body-centered cubic titanium by r²SCAN => D(E) averaged from about 0.2 eV below to about 0.2 eV above EF 2.222 states/eV per atom, mean Fermi speed 3.029 10⁵ m/s
ordered W₀.₅Mo₀.₅O₃, sheet, +1.2% uniaxial strain along the shortest lattice vector by GGA-PBEsol (remark: doubtful) => IP 8.09 eV
TiO2 in P42/nmc, at 2 GPa by PET-MAD-S 1.6 (machine-learned potential) => average volume per atom 9.8 Å3/atom; vs expt.: TiO2 (P42/mnm) at ambient pressure: volume 10.41 Å³/atom (diffraction)
GeSb₂Se₄ in R3m by rev-vdW-DF2 (remark: doubtful: the gap is so narrow that the bands may be inverted) => harmonic mean of the directional hole effective masses 0.183 m₀
platinum monogermanide in F4̄3m by GGA-PBEsol => D(E) averaged from about 0.2 eV below to about 0.2 eV above EF 0.425 states/eV per atom, mean Fermi speed 9.457 10⁵ m/s, elastic tensor component C11 113.9 GPa, elastic tensor component C12 115.7 GPa, elastic tensor component C44 -4.48 GPa
Ag₃AsSe₃ in R3c, (0001) in-plane biaxial strain of +1.5%, no out-of-plane cell relaxation by GGA-PBEsol => average nearest-neighbor distance 2.501 Å, shortest Se–neighbor distance in the first coordination shell 2.458 Å, longest Se–X distance (X = first-shell neighbor) 2.741 Å
ordered Sc₀.₇₅In₀.₁₂₅Al₀.₁₂₅N in P4̄2m by LDA => electron band mass 0.38 m₀
rock-salt strontia by HSE06@PBE => calculated direct band gap 5.127 eV; vs expt.: smallest direct gap 5.79 eV (NaCl type, single crystal, 2 K, direct gap at X point)
Ru₂Si in Pnma, +1% (100) biaxial strain by PET-OMat-S (machine-learned potential) => average volume per atom 13.4 Å3/atom
WMoC in P3m1, -1.5% uniaxial strain parallel to [11̄00] by GGA-PBEsol => mean lateral strain ε_lat 0.382 %
HgZnS2 in P3m1, at 2 GPa by GGA-PBEsol => calculated direct band gap 0.286 eV
NaAs in P4/mmm by GGA-PBEsol => density 4.139 g/cm^3, average nearest-neighbor distance 2.950 Å, cell length a 2.950 Å, unit cell dimension c 4.515 Å, average nearest-neighbor distance at the 12-coordinate As site 3.032 Å
ordered NaMg₀.₅Cd₀.₅ in P6₃/mmc, +1.5% uniaxial strain parallel to [11̄00] by LDA => lowest zone-centre optic mode frequency (negative when imaginary) 39.38 1/cm
ordered Si₀.₅Ge₀.₅ in Pmna by LDA (remark: without LO-TO splitting) => highest phonon wavenumber at q = 0 (without LO–TO splitting) 491 1/cm; vs expt.: Si0.5Ge0.5 (diamond-type random alloy, Fd-3m): highest zone-centre phonon 490 cm⁻¹ (film, 300 K, Raman scattering)
titanium mononitride, using the HfN cell parameters by MACE-MPA-0 (machine-learned potential) (remark: without LO-TO splitting) => highest phonon wavenumber at q = 0 (without LO–TO splitting) 247 1/cm
cesium silver indium chloride double perovskite, +2% [111] uniaxial strain, lateral dimensions fixed by GGA-PBEsol (remark: doubtful) => relative permittivity εr (electronic contribution, averaged over directions) 3.934, long-wavelength refractive index n∞ averaged over polarisation directions 1.984